Computed values

At the PET-OMAD-S+D3(BJ) (machine-learned potential) level, AlGaInScS6 (R3, #146) ((11-20)-plane biaxial strain: -1%) shows a mean atomic volume of 18.6 Å3/atom.
At the optB88-vdW level, W2Se3Te (P3m1, #156) (uniaxially strained by -3% along [11-20]) (remark: doubtful) shows an electron effective mass m* of 0.53 m_0.
At the DFT (PBEsol) level, Al10WNb (P312, #149) shows a ΔEf of -0.19 eV atom⁻¹.
At the DFT (PBE) level, Mn6Ta7B2C6 (P6/m, #175) shows a ΔEf of -0.07 eV atom⁻¹.
According to RPBE, TiCl4 (C2/c) (remark: doubtful: it includes the strain energy of another functional's geometry) has a ΔEf of -1.49 eV atom⁻¹.
According to DFT (PBE), NbTaK2O6 (P4/mmm, #123) (shear strain of +5.4% between the [001] and [100] directions) (remark: doubtful: it includes the strain energy of another functional's geometry) has a strain energy of 12.13 meV atom⁻¹.
According to r2SCAN meta-GGA, BiAg2SrP (I4mm, #107) (lattice parameters set to SrPd2BiP values) has a near-Fermi-level density of states (DOS, window half-width ≈ 0.2 eV) of 0.290 states/eV per atom.
According to r2SCAN meta-GGA, Mo2TaN3 (P-3m1, #164) (P = 3 GPa) has a unit cell dimension a of 3.112 Å, a c-axis length of 7.357 Å, a density of 11.16 g/cm^3, a mean nearest-neighbour distance of 2.164 Å, a min. N–1NN distance of 2.145 Å and a maximum first-shell bond length around nitrogen of 2.214 Å.
At the r2SCAN meta-GGA level, TiSnPb2O6 (Pmm2, #25) shows a calculated E_gap of 2.72 eV.
At the MACE-MPA-0 (machine-learned potential) level, D022 Al3Ti (I4/mmm, #139) shows a minimum optical phonon frequency ω_min at the Γ point (imaginary modes negative) of 192.7 cm^-1.
According to SevenNet-l3i5 (machine-learned potential), OsK2I5Br (I4mm, #107) (remark: without LO-TO splitting) has a highest phonon wavenumber at q = 0 (without LO–TO splitting) of 181 cm^-1.
At the r2SCAN meta-GGA level, TiGe (P63/mmc, #194) (lattice parameters set to SnGe values) shows a minimum optical phonon frequency ω_min at the Γ point (imaginary modes negative) of 96.06 cm^-1.
According to r2SCAN meta-GGA, AlZr2 (I4/mcm, #140) has a unit cell dimension a of 6.818 Å, a c-axis length of 5.422 Å, a density of 5.518 g/cm^3, a mean nearest-neighbour distance of 2.852 Å, a min. Zr–1NN distance of 2.923 Å and a maximum first-shell bond length around zirconium of 2.924 Å. Experimentally, AlZr2 (I4/mcm) has a = 6.854, c = 5.501 Å (powder, X-ray diffraction). Experimentally, AlZr2 (phase not stated) has a density of 5.654 g/cm³ (X-ray density).
According to MACE-MPA-0 (machine-learned potential), Ti2PbEuO6 (P4/mmm, #123) has a ΔEf of -2.88 eV atom⁻¹.
According to HSE06 hybrid DFT, Sn3SiSe8 (C2/m, #12) has a calculated E_gap of 0.00 eV.
According to HSE06 hybrid DFT, MgTe (F-43m, #216) has a calculated Eg^dir of 3.101 eV. Measurements on it find a band gap of 3.4 eV (zincblende, direct, low temperature).
At the rSCAN level, In2CdLi (F-43m, #216) (remark: doubtful) shows a near-Fermi-level density of states (DOS, window half-width ≈ 0.2 eV) of 0.435 states/eV per atom and an average vF of 10.61 10⁵ m/s.
At the DFT-LDA level, Mo2TiZrSi4 (Pmm2, #25) (uniaxially strained by +2% along [001]) shows a near-Fermi-level density of states (DOS, window half-width ≈ 0.2 eV) of 0.649 states/eV per atom.
At the GW (G0W0@LDA) level, Li3CsS2 (P-3m1, #164) ((0001)-plane biaxial strain: +2%) shows a calculated Eg^dir of 4.566 eV.
According to r2SCAN meta-GGA, W2Ta4HfC7 (R3m, #160) ((0001)-plane biaxial strain: -1.5%) has a unit cell dimension a of 3.106 Å, a c-axis length of 54.70 Å, a density of 14.76 g/cm^3, a mean nearest-neighbour distance of 2.205 Å, a min. Hf–1NN distance of 2.264 Å and a maximum first-shell bond length around hafnium of 2.264 Å.
At the DFT (PBEsol) level, Al2Os (I4/mmm, #139) ((001)-plane biaxial strain: -0.8%) (remark: without LO-TO splitting) shows a highest phonon wavenumber at q = 0 (without LO–TO splitting) of 467 cm^-1.
According to DFT (PBEsol), Zr2Ti2NbN5 (C2/m) (-3% biaxial strain in the (001) plane) has a mean atomic volume of 10.2 Å3/atom.
According to DFT (PBE), Li2MnF6 (P-31c) (+4.5% uniaxial strain along [0001]) has a mean atomic volume of 11.2 Å3/atom. When unstrained Li2MnF6 (P-3m1) is measured, the volume is 10.44 Å³/atom (diffraction).
At the r2SCAN meta-GGA level, PdSe (F-43m, #216) shows a ΔEf of -0.12 eV atom⁻¹.